Na2ScO6Cl (space group R-3)
functional: DFT-HSE06
theoretical direct gap E$_g$,dir: 3.168 eV

tetragonal TiRuCoP$_2$ (titanium ruthenium cobalt phosphide) (space group #119)
functional: DFT-r2SCAN
density of electronic states g(E) within roughly 0.2 eV on either side of the Fermi level: 0.489 states/eV per atom
ħω_p (directional average): 4.128 eV
Drude ħω_p (ab-plane component): 3.487 eV
unscreened plasma frequency along c: 5.177 eV
orientation-averaged ρλ product: 12.45 10⁻¹⁶ Ω m²
ρλ figure of merit for basal-plane transport: 16.24 10⁻¹⁶ Ω m²

tetragonal Cu$_2$ZnSnS$_4$ (copper zinc tin sulfide) (space group #121), uniaxial ε_[100] = +2.25%, ε$_⊥$ = 0
functional: PET-OMat-S (machine-learned potential)
remark: without LO-TO splitting
ω$_{max}$(Γ): 316 1/cm
lab value: unstrained Cu2ZnSnS4 (I-4): highest zone-centre phonon 352 cm⁻¹ (single crystal, polarised Raman scattering)

orthorhombic ordered CuSn$_{0.5}$Si$_{0.5}$O$_3$ (space group #25), +1.5% [100]/[010] shear strain
functional: DFT-HSE06
remark: not the ground state
lowest zone-centre optic mode frequency (negative when imaginary): 22.60 1/cm